DFT results

DFT (r2SCAN) gives Sc5SiSe5 in C2/m a crystallographic density Dx of 4.44 g cm⁻³, an energy relative to competing phases of 1 meV per atom, an atomisation energy per atom of 5.16 eV/atom and a N(EF) of 0.23 per eV per atom.

r2SCAN+rVV10, against HSE06's band edges gives Li at the Cd position (LiCd) in Mg2Cd3TeS4 in No. 119 an acceptor energy level EA measured from the top of the valence band of 0.68 eV and a min(ET − EV, EC − ET) for the deepest defect level of 0.68 eV.

HSE06, as a correction to r2SCAN+rVV10 predicts that the (100) surface of SrLa2O4 in Fd-3m has a HSE06 ionization potential of 5.28 eV and an E_vac − E_CBM (HSE06, most stable face) of 0.10 eV.

HSEsol gives magnesium cadmium zinc telluride (Mg3Cd8ZnTe12) in No. 1 a volume of 33.2 Å³ per atom.

DFT (r2SCAN) gives GaSi31O64 in C2 a crystallographic density Dx of 2.35 g cm⁻³, an energy relative to competing phases of 32 meV per atom and an atomisation energy per atom of 6.38 eV/atom.

DFT (r2SCAN) gives Pt5Zn6 in Immm an enthalpy of formation of -0.57 eV/atom.

RPBE gives the (001) surface of Ti2VMo2 in I4/mmm (slab: large) a CO adsorption energy using the revised PBE functional of Hammer, Hansen and Nørskov of -2.866 eV.

hybrid DFT (HSE06) gives silver copper sulfide in No. 62 a theoretical band gap Eg of 1.23 eV. As measured, AgCuS (room-temperature orthorhombic (beta), Cmc21) has a band gap of 1.25 eV (powder, 300 K, diffuse reflectance).

DFT (r2SCAN) predicts that PaOsAl2 intermetallic in No. 11 has a shear modulus of 60 GPa and a Young's modulus E of 158 GPa.

DFT (r2SCAN) predicts that hafnium manganese silicide (HfMn6Si6) in No. 191 has a crystallographic density Dx of 6.71 g cm⁻³, an energy relative to competing phases of 3 meV per atom, an atomisation energy per atom of 4.56 eV/atom and a N(EF) of 0.21 per eV per atom.

DFT (r2SCAN) predicts that TlLaP2S6 in No. 14 has a net magnetization of 0.00 μB/atom.

DFT (r2SCAN) predicts that the (0 1 0) surface plane of hafnium copper germanide (Hf2CuGe4) in No. 63 has a workfunction of 4.29 eV.

r2SCAN+rVV10 gives tin(IV) carbonate in No. 148 a volume of 11.2 Å³ per atom.

DFT (r2SCAN) predicts that manganese nickel arsenide (Mn3Ni12As) in No. 229 has an enthalpy of formation of -0.19 eV/atom.

r2SCAN+rVV10 gives YAu intermetallic in No. 63 a shear modulus of 16 GPa and a Young's modulus E of 46 GPa.

r2SCAN+rVV10 gives germanium arsenide(2 0 -1) in No. 12 an electron affinity χ from a semilocal functional of 4.20 eV and an ionization energy (IE) calculated with a semilocal XC functional of 4.67 eV.

r2SCAN+rVV10 predicts that Nb3Sb5O15 in No. 30 has a volume of 14.4 Å³ per atom.

r2SCAN+rVV10 predicts that alpha-silver antimony sulfide(1 0 1) in No. 15 (remark: about 0.8 eV more on a face of like energy) has an electron affinity χ from a semilocal functional of 3.57 eV and an ionization energy (IE) calculated with a semilocal XC functional of 5.05 eV.

DFT (r2SCAN) gives the (10-11) surface plane of Fe4RhGa2 intermetallic in No. 166 a surface formation energy of 2.07 J m⁻².

DFT (r2SCAN) gives the (011) surface of CsHg2Bi in Pnma a surface formation energy of 0.22 J m⁻².

the RPA on a reaction (on r2SCAN's orbitals) predicts that scandium niobium nitride (ScNbN2) in No. 194 (reaction: release_N2) has a ΔE_RPA for N2 evolution of 5.65 eV per molecule.

DFT (r2SCAN) predicts that Rb2NaSmF6 in Fm-3m has a shear modulus of 20 GPa and a Young's modulus E of 52 GPa.

G0W0 from r2SCAN, before the exciton predicts that beta-gallium(II) sulfide in No. 194 has a theoretical QP gap Eg (G₀W₀, no e–h interaction) of 2.81 eV.

DFT (r2SCAN) gives the (10-10) surface of Nb4GaGeC2 in P-6m2 a r²SCAN adsorption energy of F of -1.755 eV.